Simulation summary

GGA-PBEsol predicts that orthorhombic Fe9PtPd2 (Cmmm, no. 65) has a cell volume per atom of 12 Å³/atom.
GGA-PBE predicts that monoclinic ordered Ge0.375Si0.625 (C2/c, no. 15) has a cell volume per atom of 22 Å³/atom.
PBE+D3(BJ) gives tetragonal ordered ZnSe0.5Te0.5 (P-4m2, no. 115) a cell volume per atom of 25 Å³/atom.
GFN1-xTB (tight binding) gives In5AlN6 (R3) (-2.4% biaxial strain in the (0001) plane) a cell volume per atom of 16 Å³/atom.
GGA-PBE predicts that hexagonal GdHgTl (P63/mmc, no. 194) has a cell volume per atom of 27 Å³/atom.
PET-MAD-S 1.6 (machine-learned potential) gives trigonal LiCu3Sn2 (P-3m1, no. 164) a cell volume per atom of 18 Å³/atom.
EAM (force field) predicts that orthorhombic CoCu2Al (Immm, no. 71) has a cell volume per atom of 13 Å³/atom.
GGA-PBE gives B2 IrAl a cell volume per atom of 14 Å³/atom.
GGA-PBEsol gives tetragonal InGa2As2Sb (I-4m2, no. 119) a cell volume per atom of 26 Å³/atom.
PET-OMat-S+D3(BJ) (machine-learned potential) gives CoRh2O4 (Fd-3m) (at 4 GPa) a cell volume per atom of 11 Å³/atom.
GGA-PBE predicts that orthorhombic Pb3HfZr2O9 (Cmmm, no. 65) has a cell volume per atom of 15 Å³/atom.
PET-OMAD-S (machine-learned potential) predicts that tetragonal ScAlO3 (I4/mcm, no. 140) has a cell volume per atom of 9 Å³/atom. Experimentally, ScAlO3 (Pnma) has a volume of 9.30 Å³/atom (293 K, diffraction).
rVV10 gives Al2AsSb (R3m) (+2% biaxial strain in the (11-20) plane) a cell volume per atom of 28 Å³/atom.
PET-OMat-S (machine-learned potential) gives Ni3In2Sb2 (Cm) (+3% biaxial strain in the (010) plane) a cell volume per atom of 19 Å³/atom.
CHGNet 0.3.0+D3(BJ) (machine-learned potential) predicts that monoclinic ordered MoS0.25Se1.75 (Pm, no. 6) ([100] axis strained uniaxially by +2%) has a cell volume per atom of 20 Å³/atom.
GGA-PBEsol predicts that Li2AuGe (F-43m) has a cell volume per atom of 15 Å³/atom. When it is measured, the volume is 14.68 Å³/atom (diffraction).